Simulation summary

Compound, Space group, System, Method, Remark, Result, observed
W2AgCuAl8, P312, -, r2SCAN meta-GGA, -, electronic density of states near the Fermi level (within about 0.4 eV) 0.482 states/eV per atom, -
trigonal CaSn2Se3, P-3m1, -, HSE06 hybrid DFT, -, theoretical Eg (direct) 0.627 eV, -
K4SeSO6, P3m1, -, HSE06 hybrid DFT, doubtful: it includes the strain energy of another functional's geometry, enthalpy of mixing ΔH_mix from the P-3m1 end members K2SO3 and K2SeO3 1.615 meV per atom, -
trigonal TiReSSe3, P3m1, -, SCAN, -, electronic density of states near the Fermi level (within about 0.2 eV) 0.526 states/eV per atom; spin polarization P close to the Fermi level 55.78 %; largest local magnetic moment (spin contribution) 0.468 Bohr magnetons, -
monoclinic BiSbSTe2, P2/m, -, HSE06+D3(BJ), -, theoretical VBM–CBM gap 0.58 eV, -
orthorhombic SrCaAu2Zn, Imm2, -1% uniaxial strain along [001], HSE06 hybrid DFT, without LO-TO splitting, highest Γ-point phonon frequency 159 cm-1, -
Mg3Cd2ZnO6, Amm2, -, r2SCAN+rVV10, -, transverse acoustic velocity vT in polycrystalline form 2.893 km/s; Debye temperature from elastic constants 419.4 K, -
tetragonal Sr2LaNi, P4mm, -, DFT (PBEsol), -, bulk resistivity at room temperature 92.2 μΩ-cm, -
Zr3NiO, Cmcm, -, HLE17, -, theoretical VBM–CBM gap 0.00 eV, -
hexagonal ordered CaSe0.5Te0.5, P-6m2, -, PBE0, -, theoretical VBM–CBM gap 3.82 eV, -
cubic tricopper silicide (Cu3Si), Pm-3m, -, vdW-DF-cx, -, electronic density of states near the Fermi level (within about 0.2 eV) 0.288 states/eV per atom; mean magnitude of the group velocity on the Fermi surface 9.716 10⁵ m/s; ΔE relative to I4/mmm 3.36 meV per atom, -
hexagonal HfPd2Mg, P6_3/mmc, -, DFT (PBEsol), -, B0 137 GPa, -
orthorhombic Hf2ZnN, Cmcm, -, r2SCAN meta-GGA, -, volume per atom 15.0 Å^3/atom, -
orthorhombic Al6As5Sb, C222, -, DFT (PBEsol), without LO-TO splitting, highest Γ-point phonon frequency 375 cm-1, -
cubic HfAuCu4, F-43m, -, HSE06 hybrid DFT, -, lowest zone-centre optic mode frequency (negative when imaginary) 97.90 cm-1, -
orthorhombic Ta2ZrMoP4, Pmm2, -, DFT (PBEsol), -, lowest zone-centre optic mode frequency (negative when imaginary) 108.9 cm-1, -
hexagonal magnesium diboride, -, -, DFT (PBEsol), doubtful: two programs disagree under PBEsol, bulk resistivity at room temperature 5.8 μΩ-cm, "resistivity = 14.4 μΩ cm (polycrystal, 300 K, fully dense, minor MgO, four-probe)"
monoclinic ordered Ba0.5Sr0.5CO3, P2_1/m, -, HSE06 hybrid DFT, -, volume per atom 14.7 Å^3/atom, -
TaNbW2, P2/m, -, r2SCAN meta-GGA, -, volume per atom 16.8 Å^3/atom, -
rhombohedral ordered Mg0.4Cd0.6S0.8Se0.2, R3m, "+1.5% biaxial strain in the (10-10) plane, other dimensions held", DSH, -, theoretical Eg (direct) 2.608 eV, -
orthorhombic Cu2SiS3, Imm2, -, HSEsol, -, theoretical VBM–CBM gap 1.19 eV, Cu2SiS3 (Cc): band gap = 2.56 eV (powder)
Mg3ZnTe4, P-43m, -, r2SCAN meta-GGA, -, unit cell dimension a 6.380 Å; crystallographic density Dx 4.149 g/cc; mean NN distance 2.720 Å; shortest Te–neighbor distance in the first coordination shell 2.677 Å; distance from tellurium to the furthest atom in its first coordination sphere 2.792 Å, -
MgCdZn2O4, Amm2, -, r2SCAN meta-GGA, -, heat of formation -1.77 eV atom⁻¹, -
hexagonal CaAgSb, P6_3mc, -, LAK, -, theoretical Eg (direct) 0.938 eV, -
ScCuOTe, P4/nmm, -, r2SCAN meta-GGA, -, heat of formation -1.86 eV atom⁻¹, -
tetragonal ordered W0.5Mo2.5Al, P-4m2, -, r2SCAN+D3(BJ)+SOC, -, heat of formation -0.23 eV atom⁻¹, -
β-Ga2Se3, Cc, -, DFT (PBEsol), -, heat of formation -0.56 eV atom⁻¹, "Ga2Se3 (phase not stated): formation enthalpy = -406 kJ/mol, or -0.841 eV/atom (298 K, emf cell)"
Cs2SeF4Cl2, I4/m, -, DFT (PBEsol), without LO-TO splitting, highest Γ-point phonon frequency 487 cm-1, -
hexagonal RbBrF2, P6_3/mmc, +2.25% shear strain between [0001] and [1-100], DD-RSH-CAM, -, theoretical Eg (direct) 8.038 eV, -
Ga2Al3As4P, R3m, -, EV93, -, hole effective mass (harmonic mean over directions) 0.243 m0, -
β-divanadium pentoxide, -, +2.4% biaxial strain in the (001) plane, r2SCAN+rVV10, -, E_strain 10.09 meV per atom; average of the two in-plane principal stresses (tension taken as positive) 5.699 GPa, -
tetragonal Fr2K2OCl2, I4/mmm, -, HSE06 hybrid DFT, -, heat of formation -1.58 eV atom⁻¹, -